DFT results

[PET-OMAD-S (machine-learned potential)] WNbCN (space group Pmm2, no. 25), +1.5% shear strain between [001] and [010]: ΔE vs. the undeformed cell = 1.382 meV per atom, shearing stress (τ) = 2.775 GPa
[GLLB-SC] GaAl3AsSb3 (space group Cm), +2% biaxial strain in the (100) plane: theoretical Eg = 0.71 eV
[DFT (PBEsol)] ordered AlP0.5As0.5 (space group R3m, no. 160), -0.5% uniaxial strain along [1-100]: εs = 11.0
[r2SCAN meta-GGA] ordered Cd0.5Mg0.5O (space group R-3m, no. 166): formation energy from the elements = -2.06 eV/atom
[DFT (PBE)] terbium iron cobalt phosphide Tb2Fe3Co9P7 (space group P-6, no. 174): formation energy from the elements = -0.78 eV/atom
[DFT (PBE)] EuGa3Al (space group I4mm), +2.4% uniaxial strain along [001]: lattice parameter along the a axis = 4.400 Å, lattice parameter c = 10.90 Å, theoretical density = 6.108 g/cm3, avg. NN distance rNN = 2.729 Å, min. Al–1NN distance = 2.532 Å, distance from Al to its farthest first-shell neighbor = 2.627 Å
[DFT (PBE)] ZrNbO4 (space group P-4m2) (remark: doubtful: it includes the strain energy of another functional's geometry): formation energy from the elements = -2.81 eV/atom
[PET-OMat-S (machine-learned potential)] Al6PNAs4 (space group Pmm2): formation energy from the elements = -0.53 eV/atom
[LDA (VWN)] iron nickel boride FeNiB (space group Fmmm, no. 69), +1.5% uniaxial strain along [001]: mean density of states in a window of roughly ±0.2 eV centred on EF = 0.923 states/eV per atom, spin polarization near EF = -11.80 %, maximum atom-resolved spin moment = 1.278 μ_B
[MACE-MPA-0 (machine-learned potential)] SiO2 (space group P6222, no. 180): cell volume per atom = 14.0 Å³ per atom [measured: volume 13.23 Å³/atom (diffraction)]
[BLYP+U] lithium cobalt manganese oxide Li2CoMn3O8 (space group R3m, no. 160): magnetic moment = 0.43 Bohr magnetons per atom
[PET-MAD-S 1.6 (machine-learned potential)] ordered Hf0.5Ti0.5N (space group P4/mmm, no. 123), on the lattice of HfZrN2: bulk modulus K = 165 GPa
[DFT (PBE)] neodymium manganese oxide Nd2MnO4 (space group I4/mmm, no. 139), on the lattice of Nd2CuO4 (remark: doubtful): mean density of states in a window of roughly ±0.2 eV centred on EF = 0.756 states/eV per atom, spin polarization near EF = 30.84 %
[rev-vdW-DF2] MgSnSSe (space group P-6m2, no. 187), at 4 GPa: lattice parameter along the a axis = 3.739 Å, lattice parameter c = 14.71 Å, theoretical density = 4.737 g/cm3, avg. NN distance rNN = 2.559 Å, mean bond length between the Mg site and its 3 nearest neighbours = 2.455 Å
[DFT-LDA] ordered In0.5Ga0.5Bi (space group P3m1, no. 156) (remark: without LO-TO splitting): highest-frequency Γ mode without LO–TO splitting = 182 cm⁻¹
[DFT (PBE)] cubic NbSrO3: GH = 88.25 GPa, VRH-averaged elastic modulus E = 227.0 GPa, c11 = 356.2 GPa, c12 = 86.89 GPa, c44 = 66.09 GPa, Voigt-Reuss-Hill Poisson ratio ν_VRH = 0.286
[PET-OMAD-S (machine-learned potential)] Tl-In-Bi compound TlInBi2 (space group P4/mmm, no. 123): cell volume per atom = 29.1 Å³ per atom
[DFT-LDA] gallium aluminum arsenide Ga2AlAs3 (space group Cm, no. 8): theoretical Eg = 0.61 eV
[r2SCAN meta-GGA] rocksalt SrSe (space group Fm-3m, no. 225): melting temperature = 2462 K [measured: melting point 1873 K (phase diagram)]
[PBE+D4] copper indium telluride CuInTe2 (space group C2/m, no. 12): cell volume per atom = 24.5 Å³ per atom [measured: CuInTe2 (I-42d): volume 29.33 Å³/atom (diffraction)]
[DFT (PBE)] bismuth manganese vanadium oxide BiMn2VO7 (space group Cm, no. 8), +1% biaxial strain in the (001) plane: distance from Mn to its farthest first-shell neighbor = 2.151 Å, out-of-plane strain ε⊥ for the (001) orientation = -0.696 %
[PET-MAD-S 1.6 (machine-learned potential)] calcium beryllium nitride CaBe2N2 (space group P-3m1, no. 164) (remark: without LO-TO splitting): highest-frequency Γ mode without LO–TO splitting = 848 cm⁻¹
[DFT (PBEsol)] La2Co2GaAs (space group Imm2): mean density of states in a window of roughly ±0.2 eV centred on EF = 0.857 states/eV per atom
[DFT-LDA] Ru-Mn-Ga compound RuMnGa2 (space group P4/mmm, no. 123), at 6 GPa (remark: doubtful): magnetic moment = 0.52 Bohr magnetons per atom